Calculated properties

At the r²SCAN level, rhombohedral Ba₅Cl₂F₈ [R3m] shows a formation energy of -3.90 eV/atom.

According to r²SCAN, Ru2AuAl3 [Cmmm] has a formation energy of -0.70 eV/atom.

At the r²SCAN level, ZrAl3-type Pd₃Tl [I4/mmm] shows a formation energy of -0.25 eV/atom.

At the r²SCAN level, orthorhombic V₃WB₄ [Amm2] shows a formation energy of -0.82 eV/atom.

At the r²SCAN level, monoclinic TlCaI₃ [C2/m] shows a formation energy of -1.40 eV/atom.

At the r2SCAN+rVV10 level, monoclinic cesium tetraiodozincate (Cs₂ZnI₄) [P2₁/m] shows a formation energy of -1.36 eV/atom.

Experimentally, LiMnO2 (Pmmn) has a formation enthalpy of -839.4 kJ/mol (powder, 300 K). According to r2SCAN+U, orthorhombic lithium manganese(III) oxide (LiMnO₂) [Pmmn] has a formation energy of -2.17 eV/atom.

According to r2SCAN+rVV10, cubic AcIn₃ [Pm3̄m] has a formation energy of -0.50 eV/atom.

At the r²SCAN level, BeAl2S4 [Fd-3m] shows a formation energy of -1.23 eV/atom.

At the r2SCAN+rVV10 level, Ba3Al2Si2 [Immm] shows a formation energy of -0.47 eV/atom.

At the r2SCAN+rVV10 level, Pb2CuI5 [P3m1] shows a formation energy of -0.56 eV/atom.

According to r2SCAN+rVV10, chalcopyrite magnesium silicon phosphide has a formation energy of -0.52 eV/atom.

Experiment gives KBr (B1, Fm-3m) a formation enthalpy of -393.8 kJ/mol (298.15 K). According to r²SCAN, hexagonal potassium bromide (KBr) [P6₃/mmc] has a formation energy of -1.96 eV/atom.

According to GGA-PBE, PaOs3 [Pm-3m] has a formation energy of -0.13 eV/atom.

At the r²SCAN level, tetragonal ZrAlSb [P4/nmm] shows a formation energy of -0.45 eV/atom.

According to GGA-PBE, cubic SrAu [Pm3̄m] has a formation energy of -0.73 eV/atom.

According to r²SCAN, LiInSiO4 [Pnma] has a formation energy of -2.50 eV/atom.

According to r2SCAN+rVV10, Tl2MgS2 [Ibam] has a formation energy of -0.81 eV/atom.

At the HSE06+D3 level, tetragonal PbHfSnO₆ [P4₂nm] shows a formation energy of -2.06 eV/atom.

According to r²SCAN, rhombohedral Nd₄Ti₃O₁₂ [R3̄] has a formation energy of -3.59 eV/atom.

In the lab, YOF (R-3m) shows a formation enthalpy of -1235 kJ/mol, or -4.266 eV/atom (powder, 298 K, oxide melt drop solution calorimetry). At the r2SCAN+rVV10 level, rhombohedral yttrium oxyfluoride shows a formation energy of -4.27 eV/atom.

According to r2SCAN+rVV10, tetragonal RhPb₂ [I4/mcm] has a formation energy of -0.12 eV/atom.

Experimentally, CaAl4O7 (C2/c) has a formation enthalpy of -950.7 kcal/mol, or -3.436 eV/atom (298 K). According to r²SCAN, grossite calcium dialuminate has a formation energy of -3.32 eV/atom.

According to r2SCAN+rVV10, monoclinic ZnGa₂I₄ [P2₁] has a formation energy of -0.43 eV/atom.

At the r2SCAN+rVV10 level, tetragonal CsSn₂Br₄Cl [I4/mcm] shows a formation energy of -1.25 eV/atom.

According to r²SCAN, monoclinic La(OH)₂Br [P2₁/m] has a formation energy of -2.22 eV/atom.

According to r2SCAN+U, trigonal BaNiTeO₆ [P312] has a formation energy of -1.64 eV/atom.

In the lab, HfN (B1, Fm-3m) shows a formation enthalpy of -88.2 kcal/mol (298 K). At the GGA-PBEsol level, hexagonal hafnium nitride (HfN) [P6₃/mmc] shows a formation energy of -1.87 eV/atom.

At the r2SCAN+rVV10 level, monoclinic BiScGeTe₄ [C2/m] shows a formation energy of -0.60 eV/atom.

At the r2SCAN+rVV10 level, trigonal PbSn₂S₆ [P3̄1m] shows a formation energy of -0.37 eV/atom.

According to GGA-PBE, BaAu2Ge2 [I4/mmm] has a formation energy of -0.51 eV/atom.

At the r²SCAN level, tetragonal BaIr₂As₂ [I4/mmm] shows a formation energy of -0.75 eV/atom.